Calculated properties

When hausmannite (Mn$_3$O$_4$) is calculated with LAK, the energy of formation is -2.18 eV/atom. In the lab, it shows a formation enthalpy of -1387 kJ/mol (298 K).
When ceria (CeO$_2$) is calculated with r2SCAN+D4, the energy of formation is -3.77 eV/atom. Experiment gives it a formation enthalpy of -1088.7 kJ/mol (cerianite, 298.15 K).
When InKS$_2$ (space group C2/c) is calculated with r2SCAN+D3, the energy of formation is -1.18 eV/atom.
When Fe2MnGa (space group Fm-3m) is calculated with PBE, the energy of formation is -0.07 eV/atom.
We ran r2SCAN+D4 on K4Nb6O17 (space group Pna21) and found that its energy of formation is -2.84 eV/atom.
When cubic CoSe$_2$ is calculated with r2SCAN, the energy of formation is -0.33 eV/atom. Experiment gives it a formation enthalpy of -92.5 kJ/mol (298.15 K, from cell measurements at 343 to 431 K, electrochemical cell).
We ran r2SCANh on Ta$_2$K$_3$AsS$_{11}$ (space group Cc) and found that its energy of formation is -1.00 eV/atom.
We ran B3LYP on penroseite (NiSe$_2$) and found that its energy of formation is -0.41 eV/atom. In the lab, NiSe2 (Pa-3) shows a formation enthalpy of -109 kJ/mol (give or take 0.044, at 298 K).
We ran PBE+D3 on claudetite (As$_2$O$_3$) (space group P2$_1$/c) and found that its energy of formation is -1.19 eV/atom. Experimentally, it has a formation enthalpy of -313 kcal/mol for As4O6 (monoclinic, 298 K).
We ran LAK on SnSr$_2$Se$_5$ (space group P2$_1$2$_1$2) and found that its energy of formation is -1.29 eV/atom.
When B$_6$P (space group R$\bar{3}$m) is calculated with PBEsol, the energy of formation is -0.29 eV/atom. Measurements on it find a formation enthalpy of -129.7 kJ/mol (298 K, from white phosphorus; uncertainty up to 25 kcal/mol; assumed Debye temperature used, vapour equilibrium).
When KSb$_5$S$_8$ (space group Pc) is calculated with RPBE (remark: it relaxed far from the starting structure), the energy of formation is -0.39 eV/atom.